Calculations on Ti2CN in C2/m with PET-OMat-S (machine-learned potential) yield a V/N of 9.9 Å³/atom.
With PBE+D3(BJ), we obtain for ordered Al0.5Ga0.5As in Cm a V/N of 23.3 Å³/atom.
Calculations on Ta5WNb2C6 in Pm with DFT (PBEsol) yield a V/N of 12.0 Å³/atom.
Calculations on zinc-blende AlP in F-43m with DFT (PBE) yield a V/N of 20.9 Å³/atom.
Calculations on ZnIn2Te4 in I-4 with SevenNet-l3i5 (machine-learned potential) yield a V/N of 35.0 Å³/atom.
Calculations on ordered Ge0.5Si0.5O2 in C2 with MACE-MPA-0 (machine-learned potential) yield a V/N of 16.5 Å³/atom.
Calculations on CoNi2Cu2 in I4/mmm with DFT (PBEsol) yield a V/N of 10.7 Å³/atom.
With DFT (PBE), we obtain for GaAl2As3 in Imm2 a V/N of 23.6 Å³/atom.
With MACE-MPA-0 (machine-learned potential), we obtain for FeB-type hafnium monosilicide a V/N of 17.0 Å³/atom. Measurements on HfSi (Pnma) find a volume of 16.97 Å³/atom (diffraction).
With DFT (PBEsol), we obtain for Cd3ZnTe2Se2 in Amm2 a V/N of 29.6 Å³/atom.
With PBE+D3(BJ), we obtain for PtSTe in P3m1 a V/N of 20.0 Å³/atom.
With DFT-LDA, we obtain for InTe in Fm-3m a V/N of 28.7 Å³/atom. As measured, InTe (Fm-3m) has a volume of 29.22 Å³/atom (diffraction).
Calculations on K2NaSb in P63mc with r2SCAN meta-GGA yield a V/N of 38.9 Å³/atom.
Calculations on MgNiF4 in Cmmm with DFT (PBEsol) yield a V/N of 10.9 Å³/atom.
Calculations on ordered In0.5Al0.5N in Pmn21 with PET-MAD-S 1.6 (machine-learned potential) yield a V/N of 12.7 Å³/atom.
Calculations on Nb3In in Pm-3n with PW91 yield a V/N of 18.9 Å³/atom. Experimentally, it has a volume of 18.64 Å³/atom (diffraction).
Calculations on Li2CoAlO4 in C2/m with DFT (PBE) yield a V/N of 8.3 Å³/atom.
Calculations on InGaS3 in Cm with MACE-MPA-0 (machine-learned potential) yield a V/N of 25.4 Å³/atom.
With PET-OMat-S (machine-learned potential), we obtain for RuCoAl2 in P21 a V/N of 13.2 Å³/atom.
Calculations on Y2HfSiO7 in Cm with DFT-LDA yield a V/N of 14.0 Å³/atom.
With DFT-LDA, we obtain for BAs in P63/mmc a V/N of 17.6 Å³/atom. Experiment gives BAs (F-43m) a volume of 13.63 Å³/atom (diffraction).
Calculations on PtNi2 in I4/mmm with DFT (PBEsol) yield a V/N of 12.1 Å³/atom.
Calculations on titanium disulfide in I-42d with DFT (PBE) yield a V/N of 26.8 Å³/atom. In the lab, TiS2 (C2/m) shows a volume of 39.12 Å³/atom (diffraction).
With MACE-MPA-0 (machine-learned potential), we obtain for SnSi2 in C2/m a V/N of 24.9 Å³/atom.